VAu (space group P4/mmm) | OFR2 | density of states within about 0.2 eV of the Fermi level 1.230 states/eV per atom | mean Fermi velocity 3.436 10⁵ m/s
cubic CaLu2O4 (space group Fd-3m) | PBEsol+D3 (remark: doubtful: it includes the strain energy of another functional's geometry) | energy of formation -3.44 eV/atom
LiCd2GaS4 (space group I-4), +4.5% biaxial strain in the (001) plane, other dimensions held | r²SCAN | calculated band gap 2.05 eV
monoclinic Nb3O8Pd (space group Cm) | r²SCAN+rVV10 | density of states within about 0.4 eV of the Fermi level 0.227 states/eV per atom
W3VSi8 (space group Cmmm) | rev-vdW-DF2 | density of states within about 0.4 eV of the Fermi level 0.242 states/eV per atom
cubic CuFe2Si (space group Fm-3m) | GGA-PBEsol | bulk modulus 228 GPa
tetragonal N2NbTi (space group P4/mmm) | vdW-DF-cx | density of states within about 0.2 eV of the Fermi level 0.477 states/eV per atom | mean Fermi velocity 7.675 10⁵ m/s
tetragonal ScYZn6 (space group P4/mmm) | r²SCAN | energy of formation -0.24 eV/atom
trigonal Co9InSn2 (space group P-3m1) | MACE-MPA-0 (machine-learned potential) | energy of formation 0.15 eV/atom
rhombohedral BaCuGe2 (space group R-3m) | MACE-MPA-0 (machine-learned potential) | lowest optical phonon at the zone centre (negative if imaginary) 82.41 cm⁻¹
orthorhombic Pb3Pd2Zr (space group Fmm2) | GGA-PBEsol | bulk modulus 93 GPa
triclinic ordered KCaAs0.25P0.75 (space group P-1) | BEEF-vdW (remark: doubtful: it includes the strain energy of another functional's geometry) | energy of formation -0.83 eV/atom
orthorhombic Cl5Na4Tl (space group Immm) | vdW-DF-cx | energy of formation -1.89 eV/atom
monoclinic C2H6Zn (space group P2_1/c), at 2 gigapascals | rMGGAC | mean electron mass 0.94 m_e
rhombohedral CuFe3Si4 (space group R3) | PET-OMat-S (machine-learned potential) | shear modulus (Hill average) 104.4 GPa | Young's modulus (Hill average) 266.4 GPa | elastic constant C11 354.6 GPa | elastic constant C12 123.6 GPa | elastic constant C13 113.2 GPa | elastic constant C33 370.3 GPa
HfTe5 (space group Cmcm), -3% uniaxial strain along [100] | PET-MAD-S 1.6+D3(BJ) (machine-learned potential) | volume 32.5 Å³/atom; vs lab value: unstrained HfTe5 (Cmcm): volume 32.95 Å³/atom (diffraction)
Ru7Ni3 (space group C2/m) | SevenNet-l3i5 (machine-learned potential) | shear modulus (Hill average) 77.72 GPa | Young's modulus (Hill average) 211.1 GPa | Poisson's ratio (Hill average) 0.358 | longitudinal speed of sound in a polycrystal 5.599 km/s | transverse speed of sound in a polycrystal 2.635 km/s | elastic Debye temperature 374.5 K
rhombohedral AlO6ScY2 (space group R-3), uniaxially strained by -0.8% along [0001] | GGA-PBEsol (remark: without LO-TO splitting) | top optical phonon 719 cm-1
orthorhombic HfTa4 (space group Fmmm) | SevenNet-0 (machine-learned potential) | lowest optical phonon at the zone centre (negative if imaginary) 26.59 cm⁻¹
NbMoO5 (space group P4/n), on the lattice of VMoO5 | LDA | density of states within about 0.4 eV of the Fermi level 0.361 states/eV per atom
hexagonal SeTi2 (space group P6_3/mmc), using the Hf2Se cell parameters | optPBE-vdW | density of states within about 0.2 eV of the Fermi level 0.939 states/eV per atom
orthorhombic Ag3AuSr4 (space group Pmm2), using the Sr4AuZn3 cell parameters | SevenNet-0 (machine-learned potential) | bulk modulus 29 GPa
orthorhombic CrHf2N4Ti (space group Pmm2) | HSE | net moment 0.37 μB/atom
U2CoS5 (space group C2/c), +4.5% biaxial strain in the (001) plane | GGA-PBEsol | longest distance from S to its first shell of neighbours 2.787 Å | strain normal to the (001) plane -3.298 %